We ran r2SCAN+SOC on VRu3 [Pm-3m, No. 221] and found that its average DOS within approximately ±0.2 eV of the Fermi level is 1.114 states/eV per atom and its average Fermi velocity is 4.573 10⁵ m/s. In the lab, unstrained MgGeO3 (perovskite, Pnma) shows a bulk modulus of 229 GPa. When MgGeO3 [Pnma] (on the lattice of MgSiO3) is calculated with DFT (PBEsol), the bulk modulus B_0 is 329 GPa. In experiments on BaBiO3 (C2/m) at ambient pressure, the volume is 16.35 Å³/atom (diffraction). We ran HISS on monoclinic barium bismuth oxide [C2/m, No. 12] (external pressure of 12 GPa) and found that its volume is 15.0 Å3/atom. When Sn2Ge5Se7 [R-3m, No. 166] is calculated with MACE-MPA-0 (machine-learned potential), the bulk modulus B_0 is 58 GPa.